Calculated properties

Q: What does LDA+U+SOC give for Na2MoOF5 (space group I4mm)?
A: The magnetization M is 0.11 μ_B/atom.

Q: What does r²SCAN give for Sn2Zn3O5 (space group R3m, No. 160)?
A: The mass per unit volume is 5.972 g cm⁻³, the avg. NN distance r_NN is 2.029 Å, the lattice constant a is 3.273 Å, the lattice constant c is 46.19 Å and the mean Sn-site bond distance (CN = 4) is 2.348 Å.

Task: estimate the r²SCAN result for GaAl5P5As (space group Cm, No. 8) (+2% biaxial strain parallel to (001), zero out-of-plane strain).
Answer: strain-induced change in total energy 10.76 meV atom⁻¹ and average in-plane stress (tensile positive) 3.960 GPa

Task: estimate the PET-OMat-S (machine-learned potential) result for V4SiS8 (space group F-43m, No. 216) (in the unit cell of V4SiSe8) (remark: without LO-TO splitting).
Answer: highest Γ-point phonon frequency 425 1/cm

Q: What does MACE-MPA-0 (machine-learned potential) give for Co4Si (space group I4/m, No. 87)?
A: The atomic volume is 10.7 Å³ per atom.

Task: estimate the vdW-DF2 result for CaB2GeO6 (space group R-3, No. 148).
Answer: atomic volume 10.8 Å³ per atom

Q: What does PET-MAD-S 1.6 (machine-learned potential) give for ZrSi3C4 (space group P-4m2, No. 115) (remark: doubtful: the cell is unstable against strain in DFT)?
A: The bulk modulus B_0 is 192 GPa.

Q: What does r2SCAN+D4 give for Ga3AlNSbAs2 (space group Pm, No. 6)?
A: The theoretical band gap E_g is 0.00 eV.

Task: estimate the r²SCAN result for YZn3InO6 (space group R3m, No. 160) (in the unit cell of ScZn3InO6).
Answer: theoretical band gap E_g 0.89 eV

Q: What does HISS give for BeSiP2 (space group Pna2_1, No. 33)?
A: The theoretical band gap E_g is 2.21 eV.

In the lab, LaTaO4 (Cmc21) shows a volume of 13.72 Å³/atom (diffraction).
Q: What does PBEsol give for lanthanum orthotantalate (LaTaO4) (space group I4_1/amd, No. 141)?
A: The atomic volume is 16.3 Å³ per atom.

Task: estimate the HSE06+D3(BJ) result for Ba2Ca2IBr7 (space group Cm).
Answer: bulk modulus B_0 16 GPa